Compound & Space group & Case & Theory & Remark & Result & lab value \\
\hline
KH3Se2O6 & Pbcn & - & MS2 & - & lattice constant a 16.294 Å; lattice constant b 6.350 Å; lattice constant c 6.400 Å & - \\
In2Zn3S6 & P3m1 & - & DFT (r2SCAN) & - & volume 21.6 Å³ per atom & volume 22.29 Å³/atom (diffraction) \\
In2Ag2GeSe6 & Cc & - & r2SCAN0 & - & lattice constant a 12.841 Å; lattice constant b 7.596 Å; lattice constant c 12.778 Å; cell angle β 109.28 degrees & a = 12.692, b = 7.492, c = 12.644 Å (on the paper's own axes) \\
InLa4SbS9 & P41212 & - & r2SCAN+D3 & - & lattice constant a 10.278 Å; lattice constant c 28.283 Å & a = 10.273, c = 28.312 Å (293 K, diffraction) \\
cubic SiP2O7 & Pa-3 & - & r2SCAN+D4 & the highest polar mode's & TO phonon at Γ 1228 cm⁻¹ & - \\
CrBaO4 & Pnma & - & DFT (r2SCAN) & - & volume 15.4 Å³ per atom & volume 15.38 Å³/atom (diffraction) \\
CaFeSi2O6 & C2/c & - & HSE06+D3 & of the electrons alone, at long wavelengths & refractive index 1.74; birefringence 0.0294 & refractive index 1.73 (hedenbergite (clinopyroxene), at 589 nm, anisotropic crystal), size of the birefringence 0.025 (hedenbergite, single crystal, at 589 nm, natural mineral, gamma minus alpha) \\
Sn4Ni3 & C2/m & - & RPBE & - & isotropic shear modulus 44.0 GPa; isotropic Young's modulus 113 GPa; isotropic Poisson's ratio 0.290; elastic constant C11 160 GPa; elastic constant C12 57.9 GPa; elastic constant C13 54.7 GPa & shear modulus 50 GPa (293 K, from Young's modulus and Poisson's ratio measured in compression), Young's modulus 133.3 GPa (monoclinic), Poisson's ratio 0.33 (static compression test) \\
zinc-blende ZnS & F-43m & - & PBE+D3 & - & elastic constant C33 103 GPa; elastic constant C44 47.1 GPa; elastic constant C66 47.1 GPa & C44 44.83 GPa (cubic, single crystal, 300 K, ultrasonic) \\
PbCsI2Br & Pnma & based on the r²SCAN-rVV10 crystal structure & B3LYP & - & calculated least direct gap 2.81 eV & - \\
CoP2 & P21/c & - & rVV10 & - & formation energy -0.48 eV per atom & - \\
U3Si & I4/mcm & - & DFT (PBE) & - & magnetic moment 0.00 μB per atom & - \\